Calculated properties

La2VWN4 (lanthanum vanadium tungsten nitride) [Pmmm], m/n superlattice, m = 3, n = 3 by HISS => calculated electronic band gap 0.0 eV
PtAuAg2 [P-3m1], 3 + 3 superlattice by r2SCAN meta-GGA => calculated electronic band gap 0.0 eV
Pt2Si [I4/mmm] by DFT (PBEsol) => mean atomic volume 15 Å^3/atom [experiment: volume 15.49 Å³/atom (diffraction)]
In-Bi compound In4Bi [P-3m1] by vdW-DF3-opt2 (remark: doubtful: differences from other cells or methods may come from unequal k-meshes, smearings or other settings) => N(E) within ~0.4 eV of EF 0.463 states/eV per atom
galena (PbS) by DFT (PBEsol) => Voigt–Reuss–Hill shear modulus 33.26 GPa, Young's modulus (Voigt–Reuss–Hill average) 84.31 GPa, second-order elastic constant C11 149.5 GPa, second-order elastic constant C12 15.96 GPa, second-order elastic constant C44 20.02 GPa, Poisson's ratio from the Hill-averaged bulk and shear moduli 0.268 [experiment: shear modulus 32.6 GPa (galena), Young's modulus 84 GPa (cubic, polycrystal, 293 K, isotropic average from single-crystal data), C11 127 GPa (rock salt, 300 K), C12 29.8 GPa (cubic), C44 24.8 GPa (cubic), Poisson's ratio 0.28 (rock salt, ultrasonic sound velocity)]
SnGeSe4 [P222_1], m/n superlattice, m = 4, n = 4 by r2SCAN+D3(BJ) (remark: doubtful: it includes the strain energy of another functional's geometry) => formation energy from the elements -0.3 eV/atom
ZrSnO4 (zirconium tin oxide) [P-42_1m], m/n superlattice, m = 2, n = 2 by rigid-ion Morse (force field) => mean atomic volume 12 Å^3/atom
Rh-Ir compound Rh3Ir [I4/mmm] by r2SCAN meta-GGA => formation energy from the elements 0.0 eV/atom
YGe3 (yttrium germanide) [Cmcm] by r2SCAN+SOC => mean atomic volume 21 Å^3/atom
La2Ni2SnSiN2 [P2_1/m], m/n superlattice, m = 2, n = 2 by SevenNet-0 (machine-learned potential) => K0 105 GPa
Cr-Mn-In compound Cr2Mn3In [P4/mmm] by HSE06 hybrid DFT => calculated electronic band gap 0.0 eV
Rh6CoNi [Pmma], 2 + 2 superlattice by MACE-MPA-0 (machine-learned potential) => formation energy from the elements 0.0 eV/atom
Hg2SeS [P-4m2], m/n superlattice, m = 1, n = 1 by SG4 => mean atomic volume 27 Å^3/atom
K2NbCl2Br4 [C2/m] by r2SCAN meta-GGA => mean atomic volume 30 Å^3/atom
In2NbVO8 (indium niobium vanadium oxide) [Amm2], m/n superlattice, m = 1, n = 1 by PBEsol+U (remark: doubtful) => effective mass of electrons 1.95 m_0
HfVFeNi [P4mm] by DFT (PBEsol) => formation energy from the elements -0.2 eV/atom
IrGe (iridium germanide) [P6_3/mmc] by SOGGA => θD^el 302.2 K [experiment: IrGe (Pnma): Debye temperature 160 K (polycrystal, calorimetric, T^3 term of normal-state low-temperature heat capacity)]
Cr-Au compound CrAu5 [Cmmm] by DFT (PBEsol) => N(E) within ~0.4 eV of EF 0.469 states/eV per atom, DOS spin polarization near EF 20.68 %, highest spin moment of any atom 3.573 μ_B
Ba4GeP [P4/mmm] by r2SCAN+SOC (remark: doubtful: it includes the strain energy of another functional's geometry) => formation energy from the elements -0.8 eV/atom
Zr3Ta3Al2 [R32] by MACE-MPA-0 (machine-learned potential) => K0 126 GPa
Gd-In-Al compound GdInAl2 [P4/mmm] by r2SCAN meta-GGA => magnetic moment 1.8 μB/atom
WB4 (tungsten boride) [Immm] by DFT (PBEsol) => formation energy from the elements -0.2 eV/atom
LaCl2I [P2_1/m] by r2SCAN meta-GGA => mean atomic volume 30 Å^3/atom
Cr-Fe-Co-Ru compound CrFeCoRu [I-4m2], m/n superlattice, m = 1, n = 1 by r2SCAN meta-GGA (remark: doubtful) => N(E) within ~0.4 eV of EF 0.912 states/eV per atom, DOS spin polarization near EF -45.38 %, highest spin moment of any atom 2.986 μ_B
Ag4Si2TeSSe4 [Cm], m/n superlattice, m = 1, n = 1 by LAK (remark: doubtful: it includes the strain energy of another functional's geometry) => formation energy from the elements -0.3 eV/atom
BaCaSTe [P21/m] by PET-OMAD-S (machine-learned potential) => mean atomic volume 31 Å^3/atom
HfSSe, sheet, two layers, turned 180°, Se over S by PBE0@PBE => calculated minimum direct band gap 3.254 eV
Ba2CPNBr2 [Cm] by TASK => median energy of optical transitions 8.964 eV
W-Ni compound WNi3 [P4/mmm] by DFT (PBEsol) => mean atomic volume 12 Å^3/atom
Zr-Al compound Zr2Al3 [Fdd2] by r2SCAN meta-GGA => mean atomic volume 19 Å^3/atom
Y-Pd-Au-Pb compound Y4PdAuPb2 [P-1], m/n superlattice, m = 2, n = 2 by OFR2 (remark: doubtful: it includes the strain energy of another functional's geometry) => formation energy from the elements -0.8 eV/atom
V-Pd-Ir-Pt compound VPdIr2Pt2 [C2/m], m/n superlattice, m = 1, n = 1 by MACE-MPA-0 (machine-learned potential) => θD^el 346.6 K